Calculated properties

Task: estimate the r²SCAN+rVV10 result for a random alloy of B0.929Sb0.071N (P21/m) (remark: The cell didn't keep the structure that is given, since its atoms moved up to 1.6 Å from their sites, the atoms of one kind of site moved 0.34 Å together and it was strained by 21%, so its values are those of a distorted form).
Answer: formation enthalpy -1.22 eV/atom

Q: What does r2SCAN give for Hf2Ni5P3 (Cmc21)?
A: The formation enthalpy is -0.84 eV/atom.

Task: estimate the r2SCAN result for a statistically disordered mixed crystal of Sr$_2$Cu$_{0.25}$Pd$_{0.75}$O$_3$ (#71).
Answer: formation enthalpy -2.29 eV/atom

Task: estimate the r2SCAN result for a statistically disordered mixed crystal of GaP$_{1-x}$As$_x$ (x = 0.893) (#186).
Answer: formation enthalpy -0.45 eV/atom

Q: What does r²SCAN+rVV10 give for Bi3 In1 Te6 (#160)?
A: The formation enthalpy is -0.29 eV/atom.

Q: What does r2SCAN give for a statistically disordered mixed crystal of ZnSn$_x$Ge$_{1-x}$P$_2$ (x = 0.25) (#122)?
A: The formation enthalpy is -0.28 eV/atom.

Q: What does r2SCAN give for N2 Sc1 Y1 (#166)?
A: The formation enthalpy is -2.01 eV/atom.

Q: What does r²SCAN+rVV10 give for Ba1 Se2 (#139)?
A: The formation enthalpy is -1.56 eV/atom.

Task: estimate the r2SCAN result for a statistically disordered mixed crystal of Sr$_x$Ba$_{1-x}$Cu$_2$Ga (x = 0.25) (#166).
Answer: formation enthalpy -0.26 eV/atom

Q: What does r²SCAN+U give for a statistically disordered mixed crystal of Ni$_2$Ge$_{0.5}$Fe$_{0.5}$O$_4$ (#227)?
A: The formation enthalpy is -1.45 eV/atom.

Q: What does r²SCAN+rVV10 give for BaGe2S5 (Fd-3m)?
A: The formation enthalpy is -1.00 eV/atom.

Task: estimate the r²SCAN+rVV10 result for a statistically disordered mixed crystal of ZnTe$_{1-x}$S$_x$ (x = 0.756) (#216).
Answer: formation enthalpy -0.83 eV/atom

Q: What does r2SCAN give for a random alloy of Zr0.25Y0.75IrSi (Pnma)?
A: The formation enthalpy is -1.14 eV/atom.

Q: What does r2SCAN give for β-Fe$_2$O(PO$_4$)?
A: The formation enthalpy is -2.00 eV/atom.

Task: estimate the r²SCAN+rVV10 result for Br2 Gd2 Pb1 (#164).
Answer: formation enthalpy -1.44 eV/atom

Task: estimate the r2SCAN result for a random alloy of Sc0.5V0.5N (Fm-3m).
Answer: formation enthalpy -1.67 eV/atom

Task: estimate the r2SCAN result for Se2 Yb1 (#129).
Answer: formation enthalpy -1.57 eV/atom

Q: What does r²SCAN+rVV10 give for a statistically disordered mixed crystal of W$_x$Ta$_{1-x}$S$_2$ (x = 0.25) (#160)?
A: The formation enthalpy is -1.13 eV/atom.

Task: estimate the r²SCAN+U result for a statistically disordered mixed crystal of Ni$_x$Zn$_{1-x}$CO$_3$ (x = 0.75) (#167).
Answer: formation enthalpy -1.54 eV/atom

Q: What does r2SCAN give for a statistically disordered mixed crystal of MgTi$_x$Ge$_{1-x}$O$_3$ (x = 0.875) (#148)?
A: The formation enthalpy is -3.12 eV/atom.

Task: estimate the r²SCAN+rVV10 result for a statistically disordered mixed crystal of Pb$_x$In$_{1-x}$Te (x = 0.733) (#225).
Answer: formation enthalpy -0.44 eV/atom

Task: estimate the r2SCAN result for MnPtSb (F-43m).
Answer: formation enthalpy -0.61 eV/atom

Task: estimate the r²SCAN+rVV10 result for Ba1 Ge1 Sc1 (#129).
Answer: formation enthalpy -0.72 eV/atom

Task: estimate the r²SCAN+rVV10 result for Ta2Mo2O11 (R-3m).
Answer: formation enthalpy -2.56 eV/atom

Q: What does r²SCAN+U give for Mn1 O4 Ti2 (#88)?
A: The formation enthalpy is -2.86 eV/atom.

Task: estimate the r2SCAN result for B1 ScP.
Answer: formation enthalpy -1.69 eV/atom
When it is measured, the formation enthalpy is -343 kJ/mol (298 K, Knudsen effusion at 1767-2209 K).

Q: What does r²SCAN+rVV10 give for Au1 Hg1 Se1 (#12)?
A: The formation enthalpy is -0.11 eV/atom.

Task: estimate the r2SCAN result for a statistically disordered mixed crystal of Si$_{1-x}$Ge$_x$ (x = 0.109) (#227).
Answer: formation enthalpy 0.00 eV/atom

Q: What does r²SCAN+rVV10 give for Ag2 Ce1 I8 (#12)?
A: The formation enthalpy is -0.64 eV/atom.

Q: What does r²SCAN+rVV10 give for a statistically disordered mixed crystal of La$_x$Y$_{1-x}$AgSb$_2$ (x = 0.25) (#129)?
A: The formation enthalpy is -0.75 eV/atom.

Task: estimate the r²SCAN+rVV10 result for At2 In1 (#52).
Answer: formation enthalpy -0.41 eV/atom

Q: What does r2SCAN give for tetragonal scheelite BiVO$_4$ (#88)?
A: The formation enthalpy is -2.12 eV/atom.